Simulation summary

Crystal; Space group; measured; Functional; Result
ordered ZnZr0.5Ti0.5N2; Pc, monoclinic; -; r2SCAN with the gap of HSE06, with independent particles; "optical constant k of the film at 248 nm 1.34; optical constant n of the film at a wavelength of 248 nm 2.87"
Cu3SiSe3; R-3, rhombohedral; -; r2SCANh; εs 11.7
WSeS; P-6m2, hexagonal; WSeS (alloy, P63/mmc): optical gap = 1.77 eV (1 layer, micro-photoluminescence peak); HSE06; theoretical minimum direct energy gap 1.24 eV
CaPt3O6; Cmmm, orthorhombic; -; r2SCAN; "direction-averaged CLTE at 300 K (full QHA with r2SCAN) 5.3 ×10⁻⁶ K⁻¹; r²SCAN fraction of the positive part of CTE(300 K) compensated by modes with γi < 0 2 %; r2SCAN-calculated κph/CLTE at T = 300 K 8.23 MW/m"